Crystal; Symmetry; System; Theory; Remark; Result; experiment
tetragonal ZnSnS2 (zinc tin sulfide); #129; under 2 GPa; DFT-LDA; -; theoretical energy gap 0.00 eV; -
θ-TaN; P-6m2; -1.2% biaxial strain in the (0001) plane; DFT (PBEsol); -; lowest zone-center optical phonon frequency (negative if imaginary) 545.9 cm^-1; -
rhombohedral Li4Fe3NiO8 (lithium iron nickel oxide); #166; -2.4% isotropic strain within the (0001) plane; DFT (PBEsol); -; mean atomic volume 7.8 Å³/atom; -
Pt3IrSi4; Pm; +3% biaxial strain in the (001) plane; DFT (PBE); -; "a 5.719 Å; unit-cell parameter b 3.718 Å; c lattice constant 5.869 Å; ρ_calc 11.84 g/cm³; average nearest-neighbor distance 2.433 Å; min. Pt–1NN distance 2.421 Å"; -
monoclinic ordered GeS0.5Se1.5; #5; ε_[001] = +0.8%, uniaxial; DFT (PBE); -; low-frequency dielectric constant 9.8; -
monoclinic ordered In0.6Al0.4As; #8; -1.5% isotropic strain within the (001) plane; DFT (r2SCAN); -; "longest In bond length in the first coordination shell 2.646 Å; ε⊥ (normal to the (001) plane) 1.299 %"; -
rhombohedral LiCd5O3F5; #160; +1% isotropic strain within the (0001) plane; MS2; -; theoretical direct band gap 1.004 eV; -
Pd2Se3S; P21; -; rev-vdW-DF2; -; "min. Se–1NN distance 2.272 Å; longest Se bond length in the first coordination shell 2.501 Å"; -
trigonal PdCu5Sn6 intermetallic; #164; -; PET-OMAD-S (machine-learned potential); -; "single-crystal elastic constant C44 48.00 GPa; ν_VRH 0.327; speed of sound (longitudinal, polycrystalline) 3.976 km s⁻¹; polycrystalline transverse sound velocity 2.015 km s⁻¹; Debye characteristic temperature from elastic data 254.3 K"; -
MnFe2NiB2; Fmm2; -; PET-OMat-S (machine-learned potential); -; lowest zone-center optical phonon frequency (negative if imaginary) 90.05 cm^-1; -
hcp Zn; #194; ε_[0001] = -2%, uniaxial; DFT (PBEsol); -; lowest zone-center optical phonon frequency (negative if imaginary) 80.03 cm^-1; -
Ag3Bi2SbO6; P-3m1; -; DFT (r2SCAN); -; mean atomic volume 15.1 Å³/atom; -
orthorhombic SrTiO3 (strontium titanium oxide); #74; -; DFT (PBEsol); -; me* 0.58 m_e; SrTiO3 (phase not stated): electron mass = 5.1 m_e (7.5e+19 carriers per cm³, 4.2 K, density-of-states, all ellipsoids, n-type hydrogen-reduced, magnetic susceptibility)
orthorhombic NiGe; #62; +2% equibiaxial strain in (001), other strain components zero; WC; -; DOS near EF (about ±0.2 eV) 0.322 states/eV per atom; -
Hg4Sb; R-3m; -; DFT (PBEsol); -; "a 3.397 Å; ρ_calc 12.71 g/cm³; average nearest-neighbor distance 3.082 Å; min. Sb–1NN distance 3.203 Å; longest Sb bond length in the first coordination shell 3.397 Å"; -
tetragonal Pb2TiSnO6 (lead titanium tin oxide); #107; -; DFT (PBE); -; mean atomic volume 14.9 Å³/atom; -
HSnPSe3; -; nanosheet; DFT-LDA; -; ionization potential (IP) 5.49 eV; -
monoclinic AgZn2GaO4 (silver zinc gallium oxide); #10; under 4 GPa; PBE+D3; -; me* 0.35 m_e; -
trigonal Bi2SbS3; #156; -; PET-OMat-S (machine-learned potential); doubtful: it includes the strain energy of another functional's geometry; ΔEf -0.18 eV/atom; -
cubic Mn2Os2O7 (manganese osmium oxide); #227; -; PBE+U; -; magnetic moment 0.72 μB per atom; -
Pd2AuAgZn2; P-6m2; -; SevenNet-l3i5 (machine-learned potential); -; "single-crystal elastic constant C11 139.3 GPa; single-crystal elastic constant C12 168.9 GPa; single-crystal elastic constant C13 78.11 GPa; single-crystal elastic constant C33 173.0 GPa; single-crystal elastic constant C44 13.12 GPa"; -
monoclinic Cr3Se4 (chromium selenide); #12; FM state; DFT (PBEsol); -; "DOS near EF (about ±0.4 eV) 0.467 states/eV per atom; spin polarization near EF 30.14 %; largest local spin magnetic moment μ_spin 2.929 Bohr magnetons"; Cr3Se4 (C2/m): ordered moment = 4 μB (for Cr, 4.2 K, Cr I site)
trigonal HfV5CN5; #156; -; RPBE; -; DOS near EF (about ±0.4 eV) 0.682 states/eV per atom; -
tetragonal AgBS2; #122; -; DFT (PBE); -; harmonic mean of the directional hole effective masses 0.784 m_e; -
cubic TiSi (titanium silicide); #225; -; MACE-MPA-0 (machine-learned potential); -; mean atomic volume 16.1 Å³/atom; -
orthorhombic MgPbS2 (magnesium lead sulfide); #59; -; PBE+D3(BJ); -; me* 0.28 m_e; -
orthorhombic ordered Ta0.5Nb0.5WMo; #38; ε_[010] = -2%, uniaxial; PET-OMAD-S (machine-learned potential); -; mean atomic volume 16.0 Å³/atom; -
orthorhombic Re3B (rhenium boride); #63; ε_[100] = -1%, uniaxial; PET-MAD-S 1.6 (machine-learned potential); -; mean atomic volume 12.4 Å³/atom; unstrained Re3B (Cmcm): volume = 12.21 Å³/atom (diffraction)
monoclinic ordered Ge1.5Si1.5N4; #9; -; DFT (PBE); doubtful; harmonic mean of the directional hole effective masses 1.516 m_e; -
AlInN2; R-3m; -; DFT (PBEsol); -; theoretical direct band gap 2.279 eV; Al0.5In0.5N (alloy, wurtzite, P63mc): optical gap = 2.56 eV (film, sputtered on sapphire, degenerate n-type 10^20-10^21 cm-3, Burstein-Moss shifted)
tetragonal Pt2Cu3Al5 intermetallic; #123; +0.75% isotropic strain within the (001) plane; DFT (r2SCAN); -; theoretical energy gap 0.00 eV; -
trigonal Si3N4; #159; using the Ge3N4 cell parameters; DFT (PBE); doubtful; harmonic mean of the directional hole effective masses 1.490 m_e; -